{"formula": "RuNiGe2", "sg": "P21", "xc": "PBEsol", "lattice constant a [Å]": 4.697, "lattice constant b [Å]": 4.756, "lattice constant c [Å]": 4.736, "density [g/cm³]": 9.577, "mean distance to the nearest neighbour [Å]": 2.422, "β of the conventional cell [°]": 90.10}
{"formula": "zinc-blende GaAs", "sg": "F-43m", "xc": "PBE", "density [g/cm³]": 5.062, "mean distance to the nearest neighbour [Å]": 2.488, "lattice constant a [Å]": 5.747, "mean distance from the As site to its 4 nearest neighbours [Å]": 2.488, "measured": "density 5.32 g/cm³ (cubic, 298 K), a = 5.653 Å (zincblende, table headed low temperature)"}
{"formula": "PtRhCo2", "sg": "R-3m", "xc": "MACE-MPA-0 (machine-learned potential)", "elastic constant C44 [GPa]": 99.92, "Poisson's ratio (Hill average)": 0.288, "longitudinal speed of sound in a polycrystal [km/s]": 5.405, "transverse speed of sound in a polycrystal [km/s]": 2.947, "elastic Debye temperature [K]": 412.4}
{"formula": "CoSO4", "sg": "Cmcm", "case": "spins alternating (001) planes", "xc": "PBEsol", "computed smallest direct gap [eV]": 0.535}
{"formula": "MnTi2SnO6", "sg": "R3", "xc": "PBE", "remark": "doubtful", "mean electron mass [m_e]": 2.41}
{"formula": "2H delafossite CuInO2", "xc": "PBE", "volume [Å³/atom]": 14.3, "measured": "CuInO2 (R-3m): volume 13.60 Å³/atom (diffraction)"}
{"formula": "MoS2", "case": "2D slab", "xc": "HSE06", "electron affinity [eV]": 4.19}
{"formula": "In4AlSb5", "sg": "R3m", "xc": "SevenNet-l3i5 (machine-learned potential)", "bulk modulus [GPa]": 38}
{"formula": "Cs2SnSiO4", "sg": "P-3m1", "xc": "MACE-MPA-0 (machine-learned potential)", "lowest optical phonon at the zone centre (negative if imaginary) [cm⁻¹]": -344.3}
{"formula": "CuMg4As3", "sg": "P-6m2", "case": "external pressure of 2 GPa", "xc": "SevenNet-0 (machine-learned potential)", "volume [Å³/atom]": 20.2}
{"formula": "NiSiSb", "sg": "Pbca", "xc": "PBE", "net moment [μB/atom]": 0.00}
{"formula": "SnSi2", "sg": "I-4m2", "xc": "HSE06", "computed band gap [eV]": 0.83}
{"formula": "Sc2PBr2Cl", "sg": "Pmmm", "case": "(010) plane strained biaxially by +1%", "xc": "PBE", "density of states within about 0.2 eV of the Fermi level [states/eV per atom]": 0.340, "energy relative to the unstrained cell [meV/atom]": 2.121, "mean in-plane stress, positive in tension [GPa]": 1.416}
{"formula": "SnSiO4", "sg": "P21", "case": "-0.75% [001] uniaxial strain", "xc": "PBEsol", "mean electron mass [m_e]": 0.59}
{"formula": "Re2Se3Te", "case": "2D slab", "xc": "LDA", "remark": "doubtful", "work function [eV]": 4.56}
{"formula": "B2 WMo", "sg": "Pm-3m", "xc": "WC", "density of states within about 0.2 eV of the Fermi level [states/eV per atom]": 0.527, "mean Fermi velocity [10⁵ m/s]": 6.310}